Computed values

Cu4ScInAl2Se8 (Amm2) by PBEsol => V/N 22.5 Å^3/atom
Al5PAs4 (Imm2) by PET-MAD-S 1.6 (machine-learned potential) => V/N 22.4 Å^3/atom
Ir3RhP8 (P1) by HSE06 => V/N 15.0 Å^3/atom
Al5P2As3 (C2) by r2SCAN+D4 => V/N 21.7 Å^3/atom
HfP2O6ClF (P3m1) by SevenNet-0+D3(BJ) (machine-learned potential) => V/N 15.9 Å^3/atom
GaS (C2/m) by PET-OMAD-S+D3(BJ) (machine-learned potential) => V/N 20.0 Å^3/atom [measured: GaS (P63/mmc): volume 21.57 Å³/atom (diffraction)]
BaPdGa (P213) by SevenNet-0 (machine-learned potential) => V/N 27.7 Å^3/atom
Co2Pd2Ni3 (R3m) by r2SCAN => V/N 12.1 Å^3/atom
Fe2AlSi (P4/mmm) by r2SCAN => V/N 10.8 Å^3/atom
Ba3ZnNi2O6 (C2) by PET-OMat-S+D3(BJ) (machine-learned potential) => V/N 17.0 Å^3/atom
MgCdS2 (P-4m2) by PBEsol => V/N 23.6 Å^3/atom
BaSrMg2Ag2 (Fmm2) by r2SCAN => V/N 30.1 Å^3/atom
In2AsPS4Se4 (C2) by PET-OMat-S+D3(BJ) (machine-learned potential) => V/N 25.9 Å^3/atom
V2NbGa2 (P4/mbm) by HSE12s => V/N 14.7 Å^3/atom
Cd2SiGeO6 (R3) by PBEsol => V/N 10.9 Å^3/atom
ZrPd5Ag2 (I4/mmm) by r2SCAN => V/N 16.1 Å^3/atom
Li2S (P63/mmc) by LDA => V/N 15.1 Å^3/atom [measured: Li2S (Fm-3m): volume 15.62 Å³/atom (diffraction)]
ScOCl (Pmmn) by HSE06+D3 => V/N 18.9 Å^3/atom
Zr2TiSn2Se10 (C2/m) by rVV10 => V/N 25.9 Å^3/atom
InAlSe2 (C2/c) by PBEsol => V/N 25.0 Å^3/atom
Yb2Sb4O8BrCl (I4/mmm) by r2SCAN => V/N 15.5 Å^3/atom
MgTi2C (R-3m) by PET-MAD-S 1.6 (machine-learned potential) => V/N 15.1 Å^3/atom
MgCdTe2 (R3m) by PBEsol => V/N 33.8 Å^3/atom
CsKTe (P4/nmm) by HSE06 => V/N 48.1 Å^3/atom
CaCu4Zn4 (I4/m) by PBEsol => V/N 15.9 Å^3/atom
HfTiMnRh (P4mm) by PET-OMat-S (machine-learned potential) => V/N 15.3 Å^3/atom
InSnO3 (P-31m) by BLYP => V/N 18.8 Å^3/atom
Mg2Ga2Al3 (C2/m) by PBEsol => V/N 18.2 Å^3/atom
HgS (C2) by PET-OMAD-S+D3(BJ) (machine-learned potential) => V/N 21.5 Å^3/atom [measured: HgS (F-43m): volume 25.05 Å³/atom (diffraction)]
PoSe3 (Im-3m) by r2SCAN => V/N 26.0 Å^3/atom
InGa5Se5S (Cm) by r2SCAN+D3(BJ) => V/N 24.8 Å^3/atom
W2ReMoSn2 (Cmcm) by PBEsol => V/N 18.2 Å^3/atom